Calculated properties

formula, symmetry, case, functional, remark, result, observed
zinc-blende GaSb, F-43m, -, LDA, -, volume 27.8 Å³ per atom, -
tetragonal CdSiSb2, "P4/mmm, no. 123", -, PBE, doubtful, mean Fermi velocity 8.930 10⁵ m/s, -
triclinic Fe4SiO8, "P-1, no. 2", -, PBE+U, -, lattice constant a 2.996 Å; lattice constant b 6.529 Å; lattice constant c 7.888 Å, -
orthorhombic WMoC2, "Pmm2, no. 25", -, r2SCAN, -, lattice constant a 2.831 Å; lattice constant b 2.916 Å; lattice constant c 5.049 Å; density 12.10 g/cm³; mean distance to the nearest neighbour 2.195 Å; shortest distance from W to its first shell of neighbours 2.191 Å, -
orthorhombic Mo3ReS8, "Pmm2, no. 25", -0.5% uniaxial strain along [100], PBE+D3(BJ), -, volume 17.1 Å³ per atom, -
tetragonal YSc2InN4, "I-4m2, no. 119", -1% biaxial strain in the (001) plane, PBE, -, strain normal to the (001) plane 0.721 %, -
PdSeO3, -, "2D sheet, +3% biaxial strain in its plane", PBEsol, -, mean distance to the nearest neighbour 1.787 Å; height between the outermost atoms 3.811 Å; shortest distance from Pd to its first shell of neighbours 2.009 Å; longest distance from Pd to its first shell of neighbours 2.014 Å, -
orthorhombic SrTiO3, "Amm2, no. 38", -, PBEsol, -, computed band gap 1.87 eV, "SrTiO3 (perovskite, Pm-3m): band gap = 3.25 eV (ellipsometry)"
tetragonal ZrCr4N5, "I4/mmm, no. 139", -, PET-OMat-S (machine-learned potential), -, shear modulus (Hill average) 125.5 GPa; Young's modulus (Hill average) 306.3 GPa; elastic constant C11 365.3 GPa; elastic constant C12 105.2 GPa; elastic constant C13 72.20 GPa; elastic constant C33 415.5 GPa, -
monoclinic H2InFeO4, "Pm, no. 6", -, r2SCAN, not the ground state; doubtful: it includes the strain energy of another functional's geometry, formation energy -1.48 eV per atom, -
MgZnSe2, P3m1, -0.8% biaxial strain in the (0001) plane, PET-OMAD-S+D3(BJ) (machine-learned potential), without LO-TO splitting, highest zone-center phonon 309 cm⁻¹, -
MnSnO4, Cmmm, -, PET-OMat-S (machine-learned potential), -, bulk modulus 174 GPa, -
beta-pyrochlore CsOs2O6, -, at 12 GPa, r2SCAN, -, density of states within about 0.4 eV of the Fermi level 0.534 states/eV per atom, -
In2PAs, P-4m2, -0.5% biaxial strain in the (001) plane, CHGNet 0.3.0 (machine-learned potential), -, "energy relative to the unstrained cell 0.088 meV/atom; mean in-plane stress, positive in tension -0.057 GPa", -
hexagonal Al2SeS, "P-6m2, no. 187", -, PBE+D3, -, electron effective mass 0.51 electron masses, -
cubic KAgGeF6, "F-43m, no. 216", -, PBE+D3(BJ), -, shear modulus (Hill average) 9.94 GPa; Young's modulus (Hill average) 27.54 GPa; elastic constant C11 71.24 GPa; elastic constant C12 24.14 GPa; elastic constant C44 5.09 GPa, -